First-principles data

1. Ba2CdZnO2S2 (P3m1), (11-20) surface, 8.2 Å film: GGA-PBEsol electron affinity 2.18 eV
2. ordered MoS0.5Se1.5, Te_Se (site 2 of 3) in a sheet, 1 of 18 replaced: optB88-vdW (remark: doubtful) electron affinity 4.32 eV
3. Pd3K2Te4 (#69), (001) slab, 13.5-Å-thick slab: HSE electron affinity 2.87 eV
4. ordered AlP0.75As0.25 (#156), (11-20) slab, 5.8-Å-thick slab: GGA-PBEsol electron affinity 4.55 eV
5. zinc cyanamide (#122), (110) slab, 12.4-Å-thick slab: EV93 electron affinity 2.15 eV
6. CaHOF (#31), (100) slab, 10.6-Å-thick slab: r²SCAN electron affinity 1.11 eV
7. Pb3S2I2, (110) slab, thickness: approx. 12 Å, indexing: ordered cell, substitution: Ge for outermost Pb: r²SCAN electron affinity 3.82 eV
8. CuAsF5 (#15), atomically thin sheet, layer number N = 1: LDA (remark: not the ground state; doubtful: the k-points may have missed a band edge, or a crossing of bands) electron affinity 7.74 eV
9. ZnCaBaAs2 (#36), (110) slab, 8.4-Å-thick slab: HSE electron affinity 1.66 eV
10. InSc2Y3N6 (#65), (010) slab, 21.3-Å-thick slab: vdW-DF-cx electron affinity 3.24 eV
11. γ-indium monoselenide (#160), atomically thin sheet, 3-layer: rVV10 electron affinity 5.13 eV [lab value: InSe (layered, R3m): electron affinity = 4.45 eV (few layers)]
12. PtSnHfS6, atomically thin sheet: HSE electron affinity 4.69 eV
13. Ga6Te4SeS (#8), atomically thin sheet, 2-layer: rev-vdW-DF2 (remark: doubtful) electron affinity 3.97 eV
14. VTlCs2F6, (110) slab, t ≈ 13 Å, outermost F atoms replaced with H: r²SCAN (remark: doubtful: the cell isn't fully relaxed) electron affinity 3.09 eV
15. mercuric selenide, V_Se^{0} in a sheet, 32-atom host supercell: r²SCAN (remark: doubtful) electron affinity 4.20 eV
16. ordered Hf0.5Zr0.5O2 (#141), (110) slab, 3.6-Å-thick slab: HSE12s electron affinity 1.78 eV
17. RbCsBr2F2 (#107), (110) slab, 11.8-Å-thick slab: r2SCAN+SOC electron affinity 3.04 eV
18. ZnLiNaSe2 (#12), (110) slab, 7.6-Å-thick slab: optB88-vdW electron affinity 3.32 eV
19. VMoF6 (R-3), (10-10) surface, 7.4 Å film: HSE electron affinity 5.91 eV
20. germanium diiodide (#166), atomically thin sheet, 2-layer: HISS electron affinity 3.52 eV
21. plutonium oxybromide (#129), (100) slab, 8.1-Å-thick slab: PBEsol+U electron affinity 2.70 eV
22. Al2In3N2P3 (#44), (100) slab, 7.5-Å-thick slab: r2SCAN+D3(BJ) electron affinity 4.27 eV
23. RaTe, (110) film, about 13 Å thick: HSE03 electron affinity 2.24 eV
24. CdSrBaAs2 (#36), (100) slab, 9.0-Å-thick slab: HSEsol electron affinity 2.86 eV
25. silicon disulfide, (010) slab, t ≈ 12 Å, outermost S atoms replaced with Se: LDA electron affinity 3.81 eV
26. BeRb4P2 (#166), (11-20) slab, 14.4-Å-thick slab: GGA-PBEsol electron affinity 2.00 eV
27. ZrHf3SeTe7 (#8), atomically thin sheet, layer number N = 1: HSE06+D3(BJ) (remark: doubtful) electron affinity 4.67 eV
28. AlN (P42/mnm), (110) surface, 16.8 Å film: AM05 electron affinity 3.11 eV [lab value: AlN (P63mc): electron affinity = 1.9 eV]
29. AuKS3 (#15), (001) slab, 6.9-Å-thick slab: GGA-PBEsol electron affinity 3.08 eV
30. In2STe2 (#44), (100) slab, 6.5-Å-thick slab: r2SCAN+D4 electron affinity 4.10 eV
31. CsCaSbCl6 (P312), (11-20) surface, 10.5 Å film: HSE12 electron affinity 3.05 eV
32. AuLaO (#166), (11-20) slab, 6.1-Å-thick slab: HSE electron affinity 2.39 eV